1. Zn3CdO4 (Pmn21): r²SCAN ε∞ (r2SCAN) 4.97
2. Hf3B2Te (P-3m1): r²SCAN mass density 11.02 g/cm3, cohesive energy (E_coh) 6.35 eV per atom, density of states at the Fermi energy 0.224 per eV per atom
3. Ni3Pt13Cu2 (P31m): r²SCAN net spin moment 0.23 μB/atom
4. Al4Ga4GeSiSb4Te2 (P222): r²SCAN+rVV10 formation enthalpy -0.21 eV per atom
5. V17S32 (P-3m1): r²SCAN mean atomic volume 18.1 Å³/atom
6. BaGeO3 (Pnma): r²SCAN net spin moment 0.00 μB/atom
7. Al3CuPN5(0 0 1) surface (P21): r²SCAN E_surf 2.14 J/m2
8. V3Sc2O6 (C2/m): HSE theoretical band gap Eg 2.30 eV
9. Ga2O3 (P-3m1): r²SCAN+rVV10 rigidity modulus 30 GPa, Young modulus 82 GPa; vs experiment: Ga2O3 (C2/m): Young's modulus 209.3 GPa (single crystal, resonant ultrasound spectroscopy); Ga2O3 (β, C2/m): shear modulus 88 GPa (298 K, Voigt average of measured single-crystal stiffnesses)
10. tetradymite-type Sb2Te2Se: rev-vdW-DF2 mean atomic volume 30.9 Å³/atom; vs experiment: volume 30.32 Å³/atom (302 K, diffraction)
11. Mg3NF3 (Pm-3m): r²SCAN theoretical band gap Eg 4.51 eV
12. half-Heusler PdDySb: r²SCANh (remark: 4f moments left out) net spin moment 0.00 μB/atom
13. 2H-VTe2 (P63/mmc): HSE theoretical band gap Eg 0.46 eV
14. In2SiO5 (C2/c): HSE mean atomic volume 12.5 Å³/atom
15. AlMg3 (Pm-3m): r²SCAN compression modulus 48 GPa
16. CuSe(10-11) surface (P63mc): r²SCAN E_surf 0.44 J/m2